First-principles data

crystal; symmetry; case; theory; remark; result; expt.
Ga2PAs; P3m1; -; DFT (PBEsol); -; "unit-cell parameter a 3.923 angstrom; lattice parameter c 19.21 angstrom; mass density 4.773 g/cm3; average nearest-neighbor distance 2.382 angstrom"; -
Ga7P4Sb3; Cm; Cm order with 57% unlike pairs; DFT (PBEsol); doubtful: it includes the strain energy of another functional's geometry; E_form -0.23 eV/atom; -
Ga3AsSb2; Imm2; +2.4% biaxial strain in the (001) plane, other dimensions held; DFT (PBEsol); -; "strain energy per atom 11.22 meV/atom; average in-plane normal stress (+ tensile, − compressive) 2.784 GPa"; -
CuGaS2; P6_3/mmc; -; DFT (PBEsol); without LO-TO splitting; highest phonon wavenumber at q = 0 (without LO–TO splitting) 460 1/cm; CuGaS2 (chalcopyrite, I-42d): highest zone-centre phonon 372 cm⁻¹ (Raman spectroscopy)
Li2CO3; C2/m; -; DFT (PBEsol); -; effective mass of electrons 1.66 mₑ; -
SrPbPI; Pmm2; -; rev-vdW-DF2; -; volume per atom 45.1 Å3/atom; -
TiMoN2; P3m1; -; DFT (PBE); -; "unit-cell parameter a 2.876 angstrom; lattice parameter c 11.12 angstrom; mass density 7.167 g/cm3; average nearest-neighbor distance 2.146 angstrom; shortest Ti–neighbor distance in the first coordination shell 2.122 angstrom; longest Ti–X distance (X = first-shell neighbor) 2.178 angstrom"; -
cubic double perovskite Ba2MgWO6; -; -; DFT (PBEsol); -; theoretical minimum direct band gap 2.882 eV; -
Cu2InGaO4; P-3m1; -; r2SCAN meta-GGA; doubtful; hole effective mass (harmonic mean over directions) 3.064 mₑ; -
PbO; Fm-3m; -; vdW-DF-cx; -; volume per atom 17.8 Å3/atom; PbO (P4/nmm): volume 19.67 Å³/atom (182 K, diffraction)
Ge2CO6; C222; -; SevenNet-l3i5 (machine-learned potential); -; volume per atom 13.4 Å3/atom; -
Rb2ClBr; P4/mmm; +3% biaxial strain in the (001) plane; PET-OMAD-S (machine-learned potential); -; "strain energy per atom 7.363 meV/atom; average in-plane normal stress (+ tensile, − compressive) 1.184 GPa"; -